DFT results

inverse Heusler Fe2CoAl by r2SCAN -> mean atomic volume 12 Å3/atom
BaMgSbF in #129 by r2SCAN -> mean atomic volume 26 Å3/atom
Th5Si6 in #65 by PBEsol -> mean atomic volume 23 Å3/atom
ThTc2Si2 in #139 by r2SCAN -> mean atomic volume 18 Å3/atom
La3Mg4Sn4 in Immm, no spin by r2SCAN -> mean atomic volume 28 Å3/atom
Ag2CdSiTe3Se in #1 by r2SCAN -> mean atomic volume 30 Å3/atom
Na4ZnO3 in Cc by r²SCAN+U -> mean atomic volume 15 Å3/atom
Ba2Ru2O7 in #227 by r2SCAN -> mean atomic volume 14 Å3/atom
Zr4CN3 in #166 by r2SCAN -> mean atomic volume 12 Å3/atom
TaVMo in Imma by r2SCAN -> mean atomic volume 16 Å3/atom
As2S5 in #43 by r²SCAN+rVV10 -> mean atomic volume 28 Å3/atom
Ca3MgTe4 in #166 by r2SCAN -> mean atomic volume 31 Å3/atom
sibirskite (CaBO2(OH)) by r2SCAN -> mean atomic volume 11 Å3/atom; vs measured: volume 10.61 Å³/atom (diffraction)
chalcopyrite CuInSe2 by r2SCAN -> mean atomic volume 25 Å3/atom; vs measured: volume 24.24 Å³/atom (diffraction)
SrIn2O4 in #227 by r²SCAN+rVV10 -> mean atomic volume 15 Å3/atom; vs measured: SrIn2O4 (Pnma): volume 13.10 Å³/atom (diffraction)
As2Se3 in C2/m by r²SCAN+rVV10 -> mean atomic volume 24 Å3/atom; vs measured: volume 23.13 Å³/atom (diffraction)
Th5PSe4 in #139 by r2SCAN -> mean atomic volume 26 Å3/atom
elpasolite Rb2NaYF6 in #225 by r2SCAN -> mean atomic volume 17 Å3/atom; vs measured: volume 17.59 Å³/atom (diffraction)
CdAl4As4Se in R3m by r²SCAN+rVV10 -> mean atomic volume 24 Å3/atom
AgFe2AlTe4 in #121 by r²SCAN+rVV10 -> mean atomic volume 29 Å3/atom
LiBe4Al in F-43m by r2SCAN -> mean atomic volume 10 Å3/atom
Ni2V4O9 in Cc by r²SCAN+U -> mean atomic volume 10 Å3/atom
Be3Al2Si6O18 beryl by r2SCAN -> mean atomic volume 12 Å3/atom; vs measured: volume 11.63 Å³/atom (diffraction)
orthorhombic LaScO3 in Pnma by r2SCAN -> mean atomic volume 13 Å3/atom; vs measured: volume 13.31 Å³/atom (diffraction)